## Cu8O3S (P-42m, No. 111), under uniaxial strain of -2% in the [110] direction
MACE-MPA-0+D3(BJ) (machine-learned potential) results
volume: 13.9 Å³/atom

## Ti8CN3 (P2/m, No. 10)
PET-MAD-S 1.6 (machine-learned potential) results
volume: 12.5 Å³/atom

## MgPt (P213)
EAM (force field) results
volume: 18.0 Å³/atom

## CoPdSi4 (P4/mmm, No. 123)
PBE results
volume: 14.4 Å³/atom

## rock-salt lead telluride
PET-OMAD-S (machine-learned potential) results
volume: 33.4 Å³/atom
experiment: volume 33.61 Å³/atom (298 K, diffraction)

## rhodium(III) oxide (R-3c, No. 167), (10-10) biaxial strain, ε = +1%
PBE results
volume: 11.0 Å³/atom

## tetragonal lead titanate
SCAN results
volume: 12.6 Å³/atom
experiment: volume 12.66 Å³/atom (90 K, diffraction)

## Tl2Al5 (C2/m)
LDA results
volume: 20.2 Å³/atom